According to TM, RhCo₂Pt₂Al₅ in P4/mmm, No. 123 has a magnetic moment of 0.08 μB per atom. According to Hartree-Fock, PbCd₂ZnSe₄ in P1, No. 1 (ordered, space group P1, 58% unlike pairs) (remark: doubtful: it includes the strain energy of another functional's geometry) has an energy relative to the Cm order with 46% unlike pairs of 4.486 meV/atom. At the MACE-MPA-0 (machine-learned potential) level, MgPb₄Se₅ in R3̄m, No. 166 shows a formation energy of -0.68 eV per atom. According to SevenNet-0 (machine-learned potential), chalcopyrite CuAlSe₂ has a shear modulus (Hill average) of 22.32 GPa, a Young's modulus (Hill average) of 59.97 GPa, an elastic constant C11 of 82.27 GPa, an elastic constant C12 of 53.38 GPa, an elastic constant C13 of 54.61 GPa and an elastic constant C33 of 85.12 GPa. According to r²SCAN-L, Zr3TiO8 in P-43m (remark: doubtful) has a hole mass (harmonic mean over directions) of 2.503 m_e. At the GGA-PBEsol level, Mn₅Co in Pmmm, No. 47 shows a volume of 10.3 Å³ per atom. At the r²SCAN level, Y₆As₂SbBi₃ in C2/m, No. 12 shows a shortest distance from Sb to its first shell of neighbours of 3.057 Å and a longest distance from Sb to its first shell of neighbours of 3.092 Å. At the BLYP level, Na₃Ba₃Sb₂Bi in P6̄2m, No. 189 shows a hole mass (harmonic mean over directions) of 0.248 m_e. According to rev-vdW-DF2, Sr₂MgBr₆ in C2/m, No. 12 (remark: without LO-TO splitting) has a highest zone-center phonon of 330 cm⁻¹. At the r²SCAN+D4 level, C₃H₃FN₂O₃ in P2₁/m, No. 11 (remark: doubtful) shows a hole mass (harmonic mean over directions) of 5.723 m_e. According to PET-OMat-S (machine-learned potential), Mn2CoGe in F-43m has a volume of 11.8 Å³ per atom. At the r²SCAN+rVV10 level, C8H18N2Te4 in C2/m shows an electron effective mass of 1.21 electron masses. According to PET-OMat-S (machine-learned potential), Ta₂MoOs in Fm3̄m, No. 225 (biaxial ε∥ = +4.5%, (111) plane) has a volume of 17.4 Å³ per atom. At the GGA-PBEsol level, Ta₂Pt₃ in Immm, No. 71 shows a density of states within about 0.2 eV of the Fermi level of 0.524 states/eV per atom. At the GGA-PBEsol level, tetragonal ZnV₂O₄ (biaxial ε∥ = +3%, (001) plane) shows a volume of 10.5 Å³ per atom. In experiments on unstrained ZnV2O4 (Fd-3m), the volume is 10.62 Å³/atom (diffraction). At the r²SCAN level, Sr₂PbH₈ in C2/m, No. 12 shows an electron effective mass of 0.67 electron masses. According to GGA-PBEsol, ZrScZn₄ in P6₃mc, No. 186 has a bulk modulus of 105 GPa. At the GGA-PBEsol level, In₃Al₃P₅Sb in P3m1, No. 156 (biaxial ε∥ = +1.5%, (101̄0) plane) shows a volume of 24.5 Å³ per atom. At the r²SCAN level, PdZnO₂ in R3̄m, No. 166 (+3.6% [11̄00]/[0001] shear strain) shows a density of states within about 0.2 eV of the Fermi level of 0.664 states/eV per atom, a mean Fermi velocity of 3.789 10⁵ m/s, an energy relative to the unstrained cell of 2.083 meV/atom and a shear stress of 1.595 GPa. According to GGA-PBEsol, Cu2AuSn in Cmmm (on the lattice of Cu2InSn) (remark: doubtful) has a mean Fermi velocity of 8.855 10⁵ m/s. At the rev-vdW-DF2 level, KSbI₄ in C2/m, No. 12 (biaxial ε∥ = -0.75%, (100) plane) shows an energy relative to the unstrained cell of 0.327 meV/atom and a mean in-plane stress, positive in tension of -0.160 GPa. At the GGA-PBEsol level, Cd₇O₃Te₄ in R3m, No. 160 shows a density of states within about 0.4 eV of the Fermi level of 0.170 states/eV per atom. According to HSE06+D3, C₁₁H₂₄Cl₆Ga₂Te₂ in P1̄, No. 2 has a volume of 13.4 Å³ per atom. According to r²SCAN, Ba₂TlVO₆ in R3̄, No. 148 (remark: doubtful) has an electron effective mass of 0.32 electron masses.